Mg2O3Zn (No. 47) | vdW-DF-C09 | volume: 9.6 Å^3/atom
antimony trichloride (SbCl3), 2D slab | GLLB-SC (remark: doubtful) | harmonic mean of the directional hole effective masses: 4.415 mₑ
BiO6Sr2Ta (No. 38) | SevenNet-0 (machine-learned potential) | lowest ω_opt(Γ) (< 0 if imaginary): -77.29 cm⁻¹
ordered ZnS0.6Se0.2Te0.2 (No. 44), -0.5% (001) biaxial strain | WC (remark: doubtful) | harmonic mean of the directional hole effective masses: 0.469 mₑ
Bi2MgSn (No. 160) | LDA+SOC | mean carrier speed at the Fermi energy: 3.984 10⁵ m/s
Sb2ZnZr (No. 160), with the lattice vectors of ZnTiSb2 | DFT (PBE) | calculated energy gap: 0.25 eV
B2 AuMg, -1.5% (111) biaxial strain | revPBE+D3(BJ) | volume: 16.4 Å^3/atom [experiment: unstrained AuMg (Pm-3m): volume = 17.31 Å³/atom (diffraction)]
CdBeSSe (P3m1) | vdW-DF-cx | CBM effective mass: 0.15 mₑ
niobium oxytrichloride (NbOCl3) (No. 136), at 4.5 GPa | rev-vdW-DF2 | CBM effective mass: 0.99 mₑ
clinopyroxene NaO6Si2Ti, [100] axis strained uniaxially by +0.75% | MACE-MPA-0 (machine-learned potential) | volume: 11.4 Å^3/atom [experiment: unstrained NaO6Si2Ti (C2/c): volume = 10.93 Å³/atom (210 K, diffraction)]
Co2Fe2Ni (No. 160) | EAM (force field) | bulk modulus: 146 GPa
Cu3Mn5 (No. 139) | DFT (PBEsol) (remark: not the ground state; doubtful) | ρ: 8.463 g cm⁻³ | average nearest-neighbor distance ⟨d_NN⟩: 2.511 Å | unit-cell parameter a: 5.023 Å | unit-cell edge length c: 7.238 Å | avg. NN distance at the Cu site (12 neighbors): 2.527 Å
Al7Te10 (No. 155), -1% (10-10) biaxial strain | DFT (PBEsol) | unit-cell edge length c: 17.71 Å | ρ: 4.604 g cm⁻³ | average nearest-neighbor distance ⟨d_NN⟩: 2.604 Å | shortest Al–neighbor distance in the first coordination shell: 2.557 Å | largest Al–ligand distance in the first coordination shell: 2.674 Å | out-of-plane strain ε_⊥ for the (10-10) orientation: 0.608 % [experiment: unstrained Al7Te10 (R32): a = 14.395, c = 17.932 Å (crystal structure determination)]
rutile tin dioxide | hybrid DFT (HSE06) | calculated min. direct gap: 2.375 eV [experiment: band gap = 3.6 eV (n-type)]
ordered Ga0.5Al0.5P0.5Sb0.5 (No. 160), +1% (0001) biaxial strain | DFT (PBE) | out-of-plane strain ε_⊥ for the (0001) orientation: -0.444 %
Al2Ga3N2Sb3 (No. 44) | PET-MAD-S 1.6 (machine-learned potential) | shear modulus (VRH average): 36.27 GPa | isotropic Young's modulus in the Voigt–Reuss–Hill (VRH) scheme: 93.75 GPa | Poisson's ratio from the Hill-averaged bulk and shear moduli: 0.292 | speed of sound (longitudinal, polycrystalline): 4.794 km/s | S-wave velocity of the polycrystalline material: 2.596 km/s | θ_D^el: 316.4 K